Computed values

Formula	Symmetry	System	Method	Computed band-gap energy [eV]	measured
monoclinic CdSbP	C2	-	r2SCAN	0.56	-
monoclinic CaLaRhPd	C2	-	HISS	0.00	-
rhombohedral InAl<sub>3</sub>As<sub>2</sub>Sb<sub>2</sub>	R3m	at 3 gigapascals	DD-PBE0	1.12	-
RbKSb2S4	C2	+1.6% biaxial strain in the (001) plane	HSE06	2.50	-
cubic Y<sub>6</sub>SnGeC<sub>2</sub>	Fm-3m	-	HISS	0.00	-
rhombohedral Ti<sub>2</sub>Pt<sub>2</sub>GeSi	R3m	-0.75% [0001] uniaxial strain	DD-RSH-CAM	1.38	-
CsAuC2	P4/mmm	-	r2SCAN	2.05	-
monoclinic Zn<sub>2</sub>HfO<sub>4</sub>	C2/m	ε<sub>biax</sub> = +0.5% in the (010) plane	DD-RSH-CAM+SOC	6.12	-
MoPt2-type CrNi2	Immm	-	HISS	0.00	-
Sr2CuO3	Immm	+2% uniaxial strain along [001]	rev-vdW-DF2	0.00	unstrained Sr2CuO3 (single-chain cuprate, Immm): band gap 1.5 eV
CsPbBr3	Cmcm	+3.6% biaxial strain in the (010) plane, other dimensions held	HSE06	3.50	-
tetragonal Mg<sub>5</sub>CdZn<sub>4</sub>Sn<sub>2</sub>	I4/mmm	-	HSE06	0.00	-
rhombohedral MgCd<sub>2</sub>HgO<sub>4</sub>	R3m	-	LDA	0.00	-
rhombohedral Cd<sub>2</sub>Sc<sub>3</sub>InO<sub>8</sub>	R-3m	ε<sub>biax</sub> = -2.4% in the (0001) plane	revM11	9.67	-
FeNiP	P-62m	+3.6% shear strain between [11-20] and [0001]	HSE06	0.00	-
tetragonal MgLa<sub>2</sub>YN	P4/mmm	fixed MgLa<sub>2</sub>InN cell	HSE06	0.00	-